Simulation summary

With DFT (PBEsol), we obtain for orthorhombic NbO8Ti2V [Immm] (-0.8% (010) biaxial strain) a lattice constant a of 5.849 Å, a lattice constant b of 6.546 Å, a lattice constant c of 6.536 Å, a density of 4.878 g/cm³, a mean distance to the nearest neighbour of 1.947 Å and a shortest distance from Ti to its first shell of neighbours of 1.932 Å.
With DFT (PBE), we obtain for PbSb2O6-type O6Sb2Sr (-3.6% (0001) biaxial strain) a lattice constant a of 5.161 Å, a lattice constant c of 5.652 Å, a density of 5.441 g/cm³, a mean distance to the nearest neighbour of 2.057 Å, a shortest distance from Sb to its first shell of neighbours of 1.997 Å and a longest distance from Sb to its first shell of neighbours of 1.997 Å. When unstrained O6Sb2Sr (P-31m) is measured, a = 5.272, c = 5.366 Å.
With rev-vdW-DF2, we obtain for NbSi3C2Ge2 [P3m1] a lattice constant a of 3.017 Å, a lattice constant c of 15.25 Å, a density of 4.784 g/cm³ and a mean distance to the nearest neighbour of 2.143 Å.
Calculations on hexagonal HfN6Zr5 [P-6m2] with DFT (PBEsol) yield a lattice constant a of 3.156 Å, a lattice constant c of 16.30 Å, a density of 8.489 g/cm³, a mean distance to the nearest neighbour of 2.269 Å, a shortest distance from Zr to its first shell of neighbours of 2.272 Å and a longest distance from Zr to its first shell of neighbours of 2.283 Å.
With r2SCAN meta-GGA, we obtain for rhombohedral AlBiO3 (-0.75% (0001) biaxial strain) a lattice constant a of 5.329 Å, a lattice constant c of 13.36 Å, a density of 8.610 g/cm³, a mean distance to the nearest neighbour of 1.956 Å, a shortest distance from Bi to its first shell of neighbours of 2.310 Å and a longest distance from Bi to its first shell of neighbours of 2.507 Å. As measured, unstrained AlBiO3 (R3c) has a = 5.375, c = 13.391 Å (powder). As measured, unstrained AlBiO3 (perovskite, R3c) has a density of 8.201 g/cm³ (from unit-cell volume).
Calculations on cubic GaMgRuZr [F-43m] with DFT (PBEsol) yield a lattice constant a of 6.427 Å, a density of 7.163 g/cm³ and a mean distance to the nearest neighbour of 2.783 Å.
With DFT (PBEsol), we obtain for stannite Cu2MnSnS4 [I-42m] (+0.75% biaxial strain in the (001) plane) a lattice constant a of 5.468 Å, a lattice constant c of 10.59 Å, a density of 4.498 g/cm³, a mean distance to the nearest neighbour of 2.315 Å, a shortest distance from S to its first shell of neighbours of 2.285 Å and a longest distance from S to its first shell of neighbours of 2.457 Å. As measured, unstrained Cu2MnSnS4 (tetragonal, I-42m) has a density of 4.38 g/cm³. As measured, unstrained Cu2MnSnS4 (I-42m) has a = 5.514, c = 10.789 Å (single crystal, 15.2 K, single-crystal neutron diffraction).
Calculations on β-tridymite O2Si (-1% (0001) biaxial strain) with DFT (PBEsol) yield a lattice constant a of 5.207 Å, a lattice constant c of 8.648 Å, a density of 1.966 g/cm³, a mean distance to the nearest neighbour of 1.603 Å, a shortest distance from Si to its first shell of neighbours of 1.601 Å and a longest distance from Si to its first shell of neighbours of 1.609 Å. Measurements on unstrained O2Si (high tridymite, P63/mmc) find a density of 2.2 g/cm³ (high-temperature form). Measurements on unstrained O2Si (high-tridymite, hexagonal, P63/mmc) find a = 5.03, c = 8.22 Å.
With DFT (PBEsol), we obtain for orthorhombic AlN3ScY [Imm2] a lattice constant a of 3.142 Å, a lattice constant b of 4.629 Å, a lattice constant c of 9.438 Å, a density of 4.909 g/cm³, a mean distance to the nearest neighbour of 2.153 Å and a shortest distance from N to its first shell of neighbours of 2.079 Å.
Calculations on paraelectric LiNbO3 [R-3c] (at a pressure of 4 GPa) with DFT (PBEsol) yield a lattice constant a of 5.141 Å, a lattice constant c of 13.53 Å, a density of 4.757 g/cm³, a mean distance to the nearest neighbour of 1.940 Å, a shortest distance from Nb to its first shell of neighbours of 1.970 Å and a longest distance from Nb to its first shell of neighbours of 1.970 Å. As measured, LiNbO3 (R-3c) at ambient pressure has a = 5.138, c = 13.499 Å (diffraction). As measured, LiNbO3 (trigonal, R3c) at ambient pressure has a density of 4.64 g/cm³ (X-ray density).
With rev-vdW-DF2, we obtain for trigonal Cu2PbS5Sn [P3m1] (at a pressure of 2 GPa) a lattice constant a of 3.685 Å, a lattice constant c of 14.34 Å, a density of 6.040 g/cm³, a mean distance to the nearest neighbour of 2.523 Å, a shortest distance from Sn to its first shell of neighbours of 2.574 Å and a longest distance from Sn to its first shell of neighbours of 2.744 Å.
Calculations on cubic O6Os2Rb [Fd-3m] with DFT (PBEsol) yield a lattice constant a of 10.15 Å, a density of 7.146 g/cm³, a mean distance to the nearest neighbour of 2.049 Å, a shortest distance from O to its first shell of neighbours of 1.912 Å and a longest distance from O to its first shell of neighbours of 1.912 Å. Measurements on it find a = 10.114 Å (β-pyrochlore).
With DFT (PBEsol), we obtain for HfTiO4 [Pc] (-1.6% biaxial strain in the (001) plane) a lattice constant a of 4.854 Å, a lattice constant b of 4.867 Å, a lattice constant c of 5.386 Å, a density of 7.618 g/cm³, a mean distance to the nearest neighbour of 1.896 Å and a shortest distance from Hf to its first shell of neighbours of 2.026 Å. Experiment gives unstrained HfTiO4 (Pbcn) a density of 7.21 g/cm³.
With DFT (PBEsol), we obtain for ZnGaAlO4 [Imma] (+0.5% biaxial strain in the (001) plane) a lattice constant a of 5.804 Å, a lattice constant b of 5.878 Å, a lattice constant c of 8.197 Å, a density of 5.371 g/cm³, a mean distance to the nearest neighbour of 1.939 Å and a shortest distance from Ga to its first shell of neighbours of 1.987 Å.
Calculations on a freestanding sheet of ordered GeAs0.5P0.5 with DFT (PBE) yield a lattice constant a of 3.735 Å, a lattice constant b of 21.83 Å, a mean distance to the nearest neighbour of 2.415 Å, a height between the outermost atoms of 5.039 Å, a shortest distance from As to its first shell of neighbours of 2.467 Å and a longest distance from As to its first shell of neighbours of 2.506 Å.
With DFT (PBE), we obtain for beta-BFe a lattice constant a of 5.410 Å, a lattice constant b of 2.946 Å, a lattice constant c of 3.995 Å, a density of 6.952 g/cm³, a mean distance to the nearest neighbour of 1.965 Å and a shortest distance from B to its first shell of neighbours of 1.792 Å. In experiments on it, a = 5.505 Å (powder XRD, on the paper's own axes) and the density is 6.75 g/cm³.
With DFT (PBEsol), we obtain for orthorhombic Al2As3Ga [Imm2] a lattice constant a of 4.015 Å, a lattice constant b of 12.04 Å, a lattice constant c of 5.672 Å, a density of 4.220 g/cm³ and a mean distance to the nearest neighbour of 2.456 Å.
With DFT (PBE), we obtain for monoclinic C5GeSi4Sn2 [Pm] (under uniaxial strain of -1% in the [100] direction) a lattice constant a of 5.848 Å, a lattice constant b of 3.335 Å, a lattice constant c of 8.480 Å, a density of 4.846 g/cm³, a mean distance to the nearest neighbour of 1.970 Å and a shortest distance from C to its first shell of neighbours of 1.871 Å.
Calculations on CsAuSe [Cmcm] with r2SCAN meta-GGA yield a lattice constant a of 7.244 Å, a lattice constant b of 8.704 Å, a lattice constant c of 7.021 Å, a density of 6.134 g/cm³ and a mean distance to the nearest neighbour of 2.843 Å. In experiments on it, a = 7.165, b = 8.625, c = 6.862 Å (diffraction, on the paper's own axes).
Calculations on rhombohedral B6Fe3Nd4 [R-3m] with DFT (PBE) yield a lattice constant a of 5.398 Å and a lattice constant c of 22.66 Å.
Calculations on cubic CoHg22La6 [Fm-3m] with DFT (PBE) yield a lattice constant a of 14.62 Å.
Calculations on schuetteite (Hg3O6S) [P3121] (+2.4% (0001) biaxial strain) with r2SCAN+D3(BJ) yield a lattice constant a of 7.268 Å, a lattice constant c of 9.713 Å, a density of 8.183 g/cm³, a mean distance to the nearest neighbour of 1.808 Å, a shortest distance from O to its first shell of neighbours of 1.475 Å and a longest distance from O to its first shell of neighbours of 2.176 Å. Experimentally, unstrained Hg3O6S (schuetteite, P3121) has a = 7.07 Å. Experimentally, unstrained Hg3O6S (schuetteite, P3121) has a density of 8.18 g/cm³ (synthetic, specific gravity).
With PBE+D3(BJ), we obtain for trigonal ordered W0.5Mo0.5S2 [P-3m1] (+1.5% (0001) biaxial strain) a lattice constant a of 3.198 Å, a lattice constant c of 24.07 Å, a density of 6.356 g/cm³, a mean distance to the nearest neighbour of 2.414 Å, a shortest distance from W to its first shell of neighbours of 2.417 Å and a longest distance from W to its first shell of neighbours of 2.417 Å.
With rVV10, we obtain for Al2NCl [P3m1] (at 8 GPa) a lattice constant a of 3.103 Å, a lattice constant c of 29.97 Å, a density of 2.749 g/cm³, a mean distance to the nearest neighbour of 2.149 Å, a shortest distance from Cl to its first shell of neighbours of 2.489 Å and a longest distance from Cl to its first shell of neighbours of 2.528 Å.